DFT results

Calculations on an isolated sheet of Sb2 Se3 (space group Pnma) (1L) with HSE06+D3(BJ) yield a calculated Eg of 1.37 eV. Experiment gives bulk Sb2 Se3 (Pnma) a band gap of 1.2 eV (300 K).

With PBE, we obtain for α-CdSO4(100) surface (space group Pmn21) (6.6 Å slab) an ionisation energy of 7.62 eV.

With PBE+D3(BJ), we obtain for AgF2 (space group P21/c) a DOS within ~0.2 eV of EF of 0.517 states/eV per atom.

Calculations on Al1 Ga1 In1 P3 (space group Imm2) with optB88-vdW yield a calculated direct gap Eg,dir of 1.401 eV.

Calculations on Te_{S} (site 2 of 7) in Mo2 S7 Se1 W2 (space group P3m1) (substitution level 1/28) with PBE+D3(BJ) yield a calculated widest DOS gap near the Fermi level EF of 0.556 eV and a calculated energy gap between occupied and unoccupied states of 0.556 eV.

Calculations on Sc2TiSiO7 (space group Cm) with PBE (remark: doubtful) yield a CBM effective mass of 3.19 m₀.

With vdW-DF-cx, we obtain for Ir1 O4 Ti1 (space group Cmmm) a formation energy of -2.08 eV/atom.

With PBEsol, we obtain for Ni3 Sn4 (space group C2/m) a cell length a of 12.11 Å, a cell length b of 4.037 Å, a lattice parameter c of 5.185 Å, a density ρ of 8.838 g/cm3, an average distance from each atom to its closest neighbor of 2.571 Å and an interaxial angle β in the conventional cell of 105.3 deg. In the lab, Ni3 Sn4 (C2/m) shows a = 12.214, b = 4.06, c = 5.219 Å (diffraction, on the paper's own axes) and a density of 8.65 g/cm³ (298 K).

Calculations on a (100) surface slab of Mn1 P1 (approximately 8 Å thick) with LDA yield a net spin moment of 0.90 Bohr magnetons per atom.

Calculations on Fe1 Pd1(10-10) surface (space group R-3m) (5.4 Å slab) with SevenNet-0 (machine-learned potential) yield a γ_surf of 1.93 J/m2.

Calculations on o-HfO2(100) surface (space group Pca21) (7.9 Å slab) with revPBE (remark: doubtful: it includes the strain energy of another functional's geometry) yield a γ_surf of 1.00 J/m2.

With r²SCAN, we obtain for Al1 Nb1 O4(010) surface (space group Pbcn) (5.6 Å slab) an electron affinity of 3.41 eV.

With PET-OMAD-S (machine-learned potential), we obtain for Si_{Ge} in Ge1 Sn1 Ta6 (space group Pm-3) (substitution level 1/4) a substitution energy E_sub of -0.34 eV.

Calculations on A7 Sb(11-20) surface (6.5 Å slab) with PBE yield an electron affinity of 4.50 eV.

With PBE, we obtain for C substituting for N in a sheet of BN (1 in 16) a calculated widest DOS gap near the Fermi level EF of 3.449 eV and a calculated energy gap between occupied and unoccupied states of 0.607 eV.

With HSE06@PBE, we obtain for Ge2 N2 O1(010) surface (space group Cmc21) (11.7 Å slab) an ionisation energy of 7.52 eV.